Computed values

We ran PBEsol on rhombohedral CoNi$_2$Cu$_2$ in R-3m (-1% biaxial strain in the (0001) plane) and found that its DOS near E$_F$ (about ±0.2 eV) is 0.949 states/eV per atom, its spin polarization P close to the Fermi level is -63.75 %, its maximum local spin moment is 1.637 μB, its E$_{strain}$ is 3.080 meV per atom and its average in-plane stress (tensile positive) is -4.570 GPa. We ran LAK on tetragonal Mn$_2$Sb in P4/nmm (no spin) (remark: doubtful: it includes the strain energy of another functional's geometry) and found that its energy relative to the FM-initialized state is 1124 meV per Mn atom. When tetragonal Hf$_4$SnGeSi$_2$O$_{16}$ in P-4m2 (+1.5% biaxial strain in the (001) plane) is calculated with PBE, the CBM effective mass is 0.68 m_0. When hexagonal Be in P6$_3$/mmc is calculated with r²SCAN, the volume per atom is 7.9 Å³ per atom. Measurements on it find a volume of 8.11 Å³/atom (diffraction). We ran PBE on tetragonal TiTaRu$_2$ in P4/mmm (-1% uniaxial strain along [001]) and found that its volume per atom is 15.2 Å³ per atom. We ran r²SCAN on L12 AuCu$_3$ in Pm-3m (-0.8% biaxial strain in the (001) plane) and found that its volume per atom is 13.0 Å³ per atom. Measurements on unstrained AuCu3 (Pm-3m) find a volume of 13.08 Å³/atom (diffraction). When rhombohedral Sn$_5$Bi$_3$ in R3m is calculated with PBE, the density is 8.056 g/cm^3, the average nearest-neighbor distance is 3.155 Å, the lattice parameter a is 8.928 Å, the cell length c is 10.93 Å and the ⟨d⟩ from the Sn site to its 3 NNs is 3.156 Å. We ran PBEsol on 4H-SiC in P63mc (-1.2% biaxial strain in the (0001) plane) and found that its softest optical mode frequency at q = 0 (negative if unstable) is 188.3 cm-1, its mean high-frequency relative permittivity is 7.169, its static refractive index n(0) averaged over directions is 2.678 and its signed birefringence (n$_ε$ − n$_ω$) is 0.077. Experimentally, SiC (4-layer polytype, P63mc) has a size of the birefringence of 0.0543 (doped, at 584 nm, interference fringes in a prism). Experimentally, unstrained SiC (4H, P63mc) has an electronic permittivity of 6.78 (along c) and a refractive index of 2.7 (298 K). When hexagonal In$_2$GaAlO$_6$ in P-6m2 (at 3 GPa) is calculated with PBE, the relative volume change is -1.629 %. When pyrochlore La$_2$Ti$_2$O$_7$ in Fd-3m is calculated with r²SCAN, the softest optical mode frequency at q = 0 (negative if unstable) is -96.55 cm-1. When cubic CsPbBr3 in Pm-3m is calculated with vdW-DF2, the isotropic shear modulus μ (Hill approximation) is 8.39 GPa, the Young's modulus (Voigt–Reuss–Hill average) is 22.20 GPa, the stiffness matrix element C11 is 48.02 GPa, the stiffness matrix element C12 is 7.45 GPa and the stiffness matrix element C44 is 4.19 GPa. In the lab, it shows a C44 of 2.45 GPa (at 420 K, by inelastic neutron scattering, on a single crystal). In the lab, CsPbBr3 (Pnma) shows a Young's modulus of 15.8 GPa. We ran LDA on trigonal Mg$_2$Cd$_4$Se$_3$Te$_3$ in P3m1 and found that its formation energy from the elements is -0.56 eV/atom. When LiAgF2 in R-3m (-1% uniaxial strain along [1-100]) is calculated with PBEsol, the theoretical direct band gap is 2.943 eV. We ran PBEsol on rhombohedral Ga$_5$P$_2$As$_3$ in R3m and found that its theoretical E$_g$ is 0.84 eV. In the lab, GaAs0.6P0.4 (alloy, F-43m) shows a band gap of 1.91 eV (300 K). When fergusonite YNbO4 in C2/c (+0.75% uniaxial strain along [001]) is calculated with r2SCAN+rVV10, the hole effective mass (harmonic mean over directions) is 1.751 m_0. When tetragonal Ba$_2$HfZrO$_6$ in P4/mmm is calculated with PBEsol, the lattice parameter a is 4.164 Å, the cell length c is 8.330 Å, the density is 7.363 g/cm^3, the average nearest-neighbor distance is 2.249 Å, the minimum first-shell distance around Ba is 2.938 Å and the longest Ba bond length in the first coordination shell is 2.951 Å. We ran PBEsol on monoclinic Ta$_3$VSe$_{10}$ in Cm (+2% biaxial strain in the (001) plane) and found that its DOS near E$_F$ (about ±0.4 eV) is 0.496 states/eV per atom, its E$_{strain}$ is 4.444 meV per atom and its average in-plane stress (tensile positive) is 1.336 GPa. We ran r²SCAN on monoclinic Ta$_5$NbN$_3$ in Cm and found that its formation energy from the elements is -1.05 eV/atom. When trigonal MoVSeTe$_3$ in P3m1 is calculated with rev-vdW-DF2, the DOS near E$_F$ (about ±0.2 eV) is 0.347 states/eV per atom, the spin polarization P close to the Fermi level is -43.24 % and the maximum local spin moment is 0.803 μB. We ran PBEsol on tetragonal Na$_2$NiCl$_4$ in I4$_1$/amd and found that its maximum local spin moment is 1.427 μB. We ran PBE on rhombohedral MgZnO$_2$ in R-3m (+2% uniaxial strain along [1-100]) and found that its E$_{strain}$ is 2.486 meV per atom and its uniaxial stress (tension positive) is 4.130 GPa. We ran GFN1-xTB (tight binding) on TiRu3O8 in C2/m (-2% uniaxial strain along [001]) and found that its E$_{strain}$ is 0.821 meV per atom and its uniaxial stress (tension positive) is -2.397 GPa. When tetragonal KLaSn$_2$S$_6$ in P4/mmm is calculated with PBEsol, the lattice parameter a is 4.892 Å, the cell length c is 10.23 Å, the density is 4.123 g/cm^3 and the average nearest-neighbor distance is 2.685 Å. When rhombohedral BaCaF$_2$Cl$_2$ in R3m is calculated with SevenNet-l3i5 (machine-learned potential), the formation energy from the elements is -3.12 eV/atom. We ran PBEsol on tetragonal NbTaC$_2$ in P4/mmm (remark: without LO-TO splitting) and found that its top zone-centre optical mode is 612 cm-1. When trigonal SnSi$_7$C$_8$ in P3m1 is calculated with PBE, the CBM effective mass is 0.38 m_0. When ordered Cs<sub>0.5</sub>Na<sub>0.5</sub>Cl in Cmcm, orthorhombic is calculated with PET-MAD-S 1.6 (machine-learned potential) (remark: without LO-TO splitting), the top zone-centre optical mode is 216 cm-1. We ran PET-MAD-S 1.6 (machine-learned potential) on cubic GeS in F-43m (remark: doubtful: it includes the strain energy of another functional's geometry) and found that its formation energy from the elements is 0.10 eV/atom. Measurements on GeS (Pnma) find a formation enthalpy of -69 kJ/mol (298 K). We ran LDA on trigonal ZnGeN$_2$ in P3m1 and found that its volume per atom is 11.2 Å³ per atom. Measurements on ZnGeN2 (Pna21) find a volume of 11.40 Å³/atom (diffraction). When monoclinic Pb$_3$Cd$_2$Se$_5$ in C2/m is calculated with r²SCAN, the volume per atom is 26.9 Å³ per atom. We ran PBE on a two-dimensional crystal of InTe and found that its CBM depth below vacuum is 4.11 eV. We ran PET-OMAD-S (machine-learned potential) on tetragonal YCu$_4$Al$_8$ in I4/mmm (-3% uniaxial strain along [110]) and found that its E$_{strain}$ is 6.404 meV per atom and its uniaxial stress (tension positive) is -4.729 GPa.